{"formula": "rhombohedral Sb2Se2Te", "sg": "R-3m", "xc": "r2SCAN+D3(BJ)", "calculated direct band gap [eV]": 0.582}
{"formula": "tetragonal AgH4WNO4", "sg": "I-4", "xc": "rev-vdW-DF2", "calculated direct band gap [eV]": 3.033}
{"formula": "hexagonal N (elemental nitrogen)", "sg": "P63/mmc", "case": "-1% biaxial strain in the (0001) plane", "experiment": "N2 (Pa-3): optical gap 8.5 eV (film, 6 K, VUV absorption)", "xc": "GLLB-SC", "calculated direct band gap [eV]": 11.20}
{"formula": "monoclinic Pb2Si3O8", "sg": "C2/m", "xc": "MS2", "calculated direct band gap [eV]": 3.626}
{"formula": "rhombohedral Cd4Hg3S6Se", "sg": "R3m", "xc": "OFR2", "remark": "doubtful: the gap is so narrow that the bands may be crossed or inverted", "calculated direct band gap [eV]": 0.099}
{"formula": "tetragonal zircon BiVO4", "sg": "I41/amd", "case": "+1.6% biaxial strain in the (100) plane, other dimensions held", "xc": "HSE06", "calculated direct band gap [eV]": 4.014, "energy difference ΔE with respect to the unstrained lattice [meV/atom]": 6.824, "average in-plane normal stress (+ tensile, − compressive) [GPa]": 4.552}
{"formula": "rhombohedral SnNBr", "sg": "R-3m", "xc": "r2SCAN+rVV10", "calculated direct band gap [eV]": 1.221}
{"formula": "tetragonal LiReO4 (lithium rhenate(VII))", "sg": "I41cd", "xc": "HSE06", "calculated direct band gap [eV]": 6.008, "Voigt–Reuss–Hill shear modulus [GPa]": 12.13, "E_VRH [GPa]": 31.51, "C11 [GPa]": 40.07, "C12 [GPa]": 12.94, "C13 [GPa]": 22.70}
{"formula": "BaSrAu2S2Cl2", "sg": "P4mm", "xc": "HSE06", "calculated direct band gap [eV]": 1.748}
{"formula": "tetragonal SrMgCr2O8", "sg": "I-4m2", "xc": "CAM-B3LYP+SOC", "calculated direct band gap [eV]": 6.994}
{"formula": "monoclinic Al2Se3 (dialuminum triselenide)", "sg": "C2/c", "experiment": "Al2Se3 (wurtzite, P63mc): band gap 3.1 eV (298 K)", "xc": "HSE06", "calculated direct band gap [eV]": 1.307}
{"formula": "monoclinic TiPtS4", "sg": "P2/m", "xc": "r2SCAN+rVV10", "calculated direct band gap [eV]": 0.781}